First-principles data

PBE run on WMoN2 (P3m1), -2% biaxial strain in the (0001) plane finished: a-axis lattice constant = 5.618 Å, length of lattice vector c = 5.791 Å, theoretical density = 12.92 g/cm^3, average nearest-neighbor distance ⟨d_NN⟩ = 2.148 Å, distance from nitrogen to the closest atom in its first coordination shell = 2.134 Å, longest N bond length in the first coordination shell = 2.218 Å
PBE+D3(BJ) run on hexagonal B3FeN4 (P-6m2), at 1 GPa finished: a-axis lattice constant = 2.687 Å, length of lattice vector c = 12.61 Å, theoretical density = 3.039 g/cm^3, average nearest-neighbor distance ⟨d_NN⟩ = 1.552 Å, distance from iron to the closest atom in its first coordination shell = 1.552 Å, longest Fe bond length in the first coordination shell = 1.552 Å
PBEsol run on orthorhombic samarium barium copper oxide (Pmmm) finished: a-axis lattice constant = 3.803 Å, cell length b = 3.875 Å, length of lattice vector c = 11.53 Å, theoretical density = 7.110 g/cm^3, average nearest-neighbor distance ⟨d_NN⟩ = 2.073 Å, distance from samarium to the closest atom in its first coordination shell = 2.395 Å; vs expt.: a = 3.85, b = 3.906, c = 11.734 Å (diffraction, on the paper's own axes)
PBE run on B2NAs (P-4m2), -0.5% uniaxial strain along [001] finished: a-axis lattice constant = 3.001 Å, length of lattice vector c = 4.284 Å, theoretical density = 4.757 g/cm^3, average nearest-neighbor distance ⟨d_NN⟩ = 1.786 Å, distance from nitrogen to the closest atom in its first coordination shell = 1.720 Å, longest N bond length in the first coordination shell = 1.720 Å